Calculated properties

compound  space group  case  theory  remark  heat of formation [eV per atom]  experiment
Nb3TiSi2Sn2  P-3m1  P-3m1 order with 20% unlike pairs  HSE  doubtful: it includes the strain energy of another functional's geometry  -0.32  -
BaTlO3  Pm-3m  -  GGA-PBEsol  -  -1.41  -
IrGe  P63/mmc  -  optB88-vdW  -  -0.25  IrGe (Pnma): formation enthalpy = -66.21 kJ/mol (direct synthesis calorimetry)
ordered Mg0.5Zn0.5MoN2  P-3m1  -  RPA@r2SCAN  -  -0.60  -
Ba2LiAg3In4  P-4m2  -  GGA-PBEsol  -  -0.31  -
Li7Sn  P-1  -  GGA-PBEsol  -  -0.22  -
Au2CoSn  P4/mmm  -  TM  doubtful: it relaxed to a cell whose proportions differ from the given one's by over 8%  0.13  -
Ca2CoCuO4  Immm  Immm order with 50% unlike pairs  r2SCAN+rVV10  doubtful: it includes the strain energy of another functional's geometry  -2.02  -
KCdGeO3F  P-6m2  -  SevenNet-0 (machine-learned potential)  -  -1.49  -
RbLiZnS2  I-4m2  -  GGA-PBEsol  -  -1.15  -
La2FeGaC  P4/mmm  -  HSE  doubtful  -0.28  -
MnRuP  P-62m  -  GGA-PBEsol  not the ground state  -0.49  -
ordered In0.5Al0.5P0.5Sb0.5  P3m1  -  revTPSS  -  -0.09  -
USi2  I4_1/amd  -  GGA-PBEsol  -  -0.31  formation enthalpy = -131 kJ/mol, or -0.451 eV/atom (direct-reaction calorimetry)
CrPt2  Immm  -  AM05  not the ground state; doubtful: it includes the strain energy of another functional's geometry  -0.20  -
ZnGa2GeN4  I-42m  -  RPA@r2SCAN  doubtful: it includes the strain energy of another functional's geometry  -0.47  -